First-principles data

Zr2TaNbGe2 (Immm), +2.4% biaxial strain in the (001) plane, other dimensions held
functional: GGA-PBEsol
remark: doubtful: the average over energy may be far from the value at the Fermi level itself, and can even change the other way
density of states within about 0.2 eV of the Fermi level: 0.513 states/eV per atom

orthorhombic HfAl<sub>2</sub>PbO<sub>6</sub> (Amm2)
functional: r²SCAN
onset of strong absorption (10 per μm): 4.874 eV
reflectance at 589 nm: 13.63 %
refractive index at 589 nm: 2.170
extinction coefficient at 589 nm: 0.000
refractive index at 193 nm: 2.391
extinction coefficient at 193 nm: 0.966

monoclinic HfTi<sub>2</sub>CrC<sub>2</sub>N<sub>2</sub> (Cm), Cm ordering, 42% unlike pairs
functional: r²SCAN
volume: 10.2 Å³ per atom

rhombohedral Ti<sub>3</sub>Al<sub>4</sub>C<sub>6</sub> (R-3m)
functional: OFR2
density of states within about 0.4 eV of the Fermi level: 0.165 states/eV per atom

Bi2S2Te (Immm)
functional: EV93
calculated smallest direct gap: 1.223 eV

cubic Pb<sub>3</sub>GeO (Pm-3m)
functional: RPA@r2SCAN
formation energy: -0.16 eV per atom

InAl5P2As4 (P3m1), -1.5% biaxial strain in the (0001) plane
functional: HSE
onset of strong absorption (10 per μm): 3.425 eV
reflectance at 589 nm: 25.27 %
refractive index at 589 nm: 3.022
extinction coefficient at 589 nm: 0.006
refractive index at 193 nm: 1.985
extinction coefficient at 193 nm: 2.848

monoclinic Al<sub>3</sub>GaAs<sub>2</sub>P<sub>2</sub> (Pm)
functional: rev-vdW-DF2
calculated smallest direct gap: 1.537 eV

monoclinic W<sub>4</sub>S<sub>3</sub>Se<sub>5</sub> (Pm), under biaxial strain of +1.6% in the (001) plane, other dimensions fixed
functional: GFN1-xTB (tight binding)
remark: doubtful: it relaxed to a cell whose proportions differ from the given one's by over 8%
electron effective mass: 0.67 electron masses

trigonal Sn<sub>2</sub>TiLu<sub>3</sub>N<sub>2</sub> (P3m1)
functional: GGA-PBEsol
volume: 17.3 Å³ per atom

tetragonal InZn<sub>2</sub>Pd<sub>3</sub> (P4/mmm), -1.2% axial strain in the [100] direction
functional: GGA-PBEsol
density of states within about 0.2 eV of the Fermi level: 0.366 states/eV per atom
energy relative to the unstrained cell: -0.144 meV/atom
uniaxial stress, positive in tension: 0.088 GPa

monoclinic C<sub>14</sub>H<sub>24</sub>Pb<sub>2</sub> (C2/m)
functional: DSH
calculated band gap: 7.33 eV

tetragonal Ag<sub>2</sub>MgSiSe<sub>4</sub> (I-42m)
functional: r²SCAN
bulk modulus: 54 GPa

tetragonal PdFeSc<sub>4</sub> (P4/mmm)
functional: LDA
calculated band gap: 0.00 eV

monoclinic Sn<sub>2</sub>Ag<sub>3</sub> (C2/m)
functional: r²SCAN
formation energy: 0.16 eV per atom

HfZr2VTe8 (C2/m)
functional: LDA
density of states within about 0.4 eV of the Fermi level: 0.477 states/eV per atom
spin polarisation near the Fermi level: 42.71 %
largest spin moment on one atom: 1.757 μB

tetragonal NiPd<sub>2</sub>Ta (I4/mmm)
functional: LDA
remark: doubtful: it includes the strain energy of another functional's geometry
formation energy: -0.45 eV per atom

orthorhombic Fe<sub>3</sub>Co<sub>13</sub> (Amm2)
functional: MACE-MPA-0 (machine-learned potential)
volume: 11.2 Å³ per atom

orthorhombic AuRhTa<sub>12</sub>Sb<sub>2</sub> (Pmm2), +1.6% biaxial strain parallel to (001)
functional: HSE
calculated band gap: 0.00 eV

monoclinic Ge (C2/m)
functional: r²SCAN
density: 5.069 g/cm³
mean distance to the nearest neighbour: 2.440 Å
lattice constant a: 14.43 Å
lattice constant b: 4.022 Å
lattice constant c: 6.607 Å
β of the conventional cell: 96.81 °
experimental value: Ge (diamond cubic, Fd-3m): density = 5.323 g/cm³ (293 K)

RhSi2 (Fm-3m)
functional: GGA-PBEsol
elastic constant C44: 30.35 GPa
Poisson's ratio (Hill average): 0.446
longitudinal speed of sound in a polycrystal: 5.814 km/s
transverse speed of sound in a polycrystal: 1.810 km/s
elastic Debye temperature: 249.4 K

hexagonal Mo<sub>2</sub>PtSe<sub>2</sub>Te<sub>4</sub> (P-6m2), +1% biaxial strain parallel to (0001)
functional: rev-vdW-DF2
volume: 25.4 Å³ per atom

monoclinic C<sub>6</sub>H<sub>8</sub>N<sub>2</sub>O<sub>2</sub> (P2<sub>1</sub>/c), at p = 4.5 GPa
functional: HSE06+D3(BJ)
calculated smallest direct gap: 3.181 eV

trigonal Sn<sub>3</sub>TiS<sub>2</sub>Se<sub>4</sub>Te<sub>2</sub> (P3m1)
functional: rev-vdW-DF2
calculated band gap: 0.00 eV

tetragonal In<sub>5</sub>Ru<sub>4</sub>Fe (P4/mmm), at p = 5 GPa
functional: PBEsol+DMFT
calculated band gap: 0.00 eV

tetragonal Tl<sub>3</sub>Co<sub>2</sub>Mn (P4/mmm)
functional: GGA-PBEsol
formation energy: 0.57 eV per atom

BaPbI (R-3m)
functional: vdW-DF-cx
remark: without LO-TO splitting
highest zone-center phonon: 120 cm⁻¹

Ca2PH (P4/nmm)
functional: GGA-PBEsol
volume: 18.4 Å³ per atom

tetragonal CuUP<sub>2</sub> (I4/mmm), +4.5% biaxial strain parallel to (001)
functional: HSE12s
magnetic moment: 0.51 μB per atom
experimental value: unstrained CuUP2 (I4/mmm): saturation moment per atom = 0.245 μB (single crystal, magnetisation)

wurtzite AlSb
functional: GGA-PBEsol
volume: 29.3 Å³ per atom
experimental value: AlSb (F-43m): volume = 28.86 Å³/atom (diffraction)

Y2Mg3Si2 (C2/m)
functional: PET-OMat-S (machine-learned potential)
formation energy: -0.46 eV per atom

monoclinic C<sub>16</sub>H<sub>6</sub>Cl<sub>2</sub>N<sub>4</sub> (P2<sub>1</sub>/c)
functional: r2SCAN+D4
volume: 11.3 Å³ per atom
experimental value: volume = 11.69 Å³/atom (296 K, diffraction)